Q: What does PBEsol give for Si8CGe7 (Amm2) (uniaxial [100] strain of -2%)?
A: The average volume per atom is 19.5 Å3/atom.

Q: What does PBE+D3(BJ) give for Sn2SSe3 (P-3m1)?
A: The average volume per atom is 24.8 Å3/atom.

Task: estimate the MACE-MPA-0 (machine-learned potential) result for ordered Si0.5Ge0.5 (I-4m2) (uniaxial [110] strain of +2%).
Answer: average volume per atom 21.9 Å3/atom

Task: estimate the SevenNet-0 (machine-learned potential) result for In6PAs3Sb2 (P3m1).
Answer: average volume per atom 25.0 Å3/atom

As measured, Si3N4 (P31c) has a volume of 10.49 Å³/atom (diffraction).
Q: What does PBE give for alpha-Si3N4?
A: The average volume per atom is 10.7 Å3/atom.

In the lab, AgGaO2 (Pna21) shows a volume of 13.59 Å³/atom (293 K, diffraction).
Task: estimate the r2SCAN+D4 result for delafossite AgGaO2 (R-3m).
Answer: average volume per atom 11.9 Å3/atom

Task: estimate the PET-MAD-S 1.6 (machine-learned potential) result for CaIn2Si2 (P4mm) (-1% isotropic strain within the (001) plane).
Answer: average volume per atom 27.8 Å3/atom

Q: What does PW91 give for Zr2GeSiO8 (I-4) (uniaxial [110] strain of -2.4%)?
A: The average volume per atom is 10.4 Å3/atom.